First-principles data

HSE06 predicts that orthorhombic Sn2AlNbO6 (space group #25) has a heat of formation of -2.10 eV/atom.
r2SCAN predicts that YScS4 (space group P-1) has a mass density of 3.402 g cm⁻³, an average nearest-neighbor distance ⟨dNN⟩ of 2.450 Å, a cell parameter a of 4.806 Å, a b-axis length of 7.580 Å, a c lattice constant of 8.253 Å and a mean interatomic distance between yttrium and its 7 nearest neighbouring atoms of 2.782 Å.
PBEsol gives TiCoSi (space group P-62m) an atomic volume of 12.6 Å^3/atom.
r2SCAN gives hexagonal Ti4SbN2S (space group #187) (on the lattice of Ti4AsN2S) a near-Fermi-level density of states (DOS, window half-width ≈ 0.2 eV) of 0.346 states/eV per atom.
MACE-MPA-0 (machine-learned potential) predicts that AuCd-type MoPt has a lowest zone-center optical phonon frequency (negative if imaginary) of 84.87 cm-1.
DD-RSH-CAM predicts that wurtzite GaP (+0.8% uniaxial strain along [11-20]) has a theoretical band gap Eg of 2.11 eV. When GaP (P63mc) is measured, the band gap is 2.19 eV (nanostructure, film, 10 K, photoluminescence excitation).
PBEsol gives triclinic Ba3SrN4Br2 (space group #1) a lowest zone-center optical phonon frequency (negative if imaginary) of 62.90 cm-1.
rVV10 gives triclinic Cd5HgS6 (space group #1) an atomic volume of 23.0 Å^3/atom.